Formula & Symmetry & System & Functional & Remark & Total magnetic moment per atom [μB per atom] & expt. \\
\hline
Mn2P2S3Te3 & - & sheet & PBEsol & - & 0.86 & - \\
Fe6GeSi & No. 123 & +1% biaxial strain in the (001) plane & PW91 & - & 1.57 & - \\
GaVCGe & No. 156 & at 3 GPa & PBEsol & doubtful & 0.10 & - \\
CoZnGeO4 & No. 62 & - & PBE+U & - & 0.00 & - \\
Ta2Fe3Ga & P63/mmc & - & PBEsol & - & 0.75 & - \\
L12-ordered Fe3Au & - & - & r2SCAN & - & 2.22 & - \\
MnCuZnAl & No. 99 & at 8 GPa & PBE & - & 0.57 & - \\
Fe3Co2Mn & No. 164 & +0.5% biaxial strain in the (0001) plane & revPBE & - & 2.14 & - \\
PdFe & No. 221 & on the lattice of CoFe & PBEsol & - & 1.56 & unstrained Fe0.5Pd0.5 (alloy, Fm-3m): saturation moment per atom 1.604 μB \\
HfV2O6 & No. 21 & - & vdW-DF-C09 & - & 0.22 & - \\
SrRuO3 & No. 74 & - & vdW-DF-C09 & - & 0.34 & SrRuO3 (orthorhombic distorted perovskite (GdFeO3 type), Pnma): saturation moment per atom 0.28 μB (high-field magnetization) \\
TlNiSnO4 & No. 164 & - & PBE+U & - & 0.00 & - \\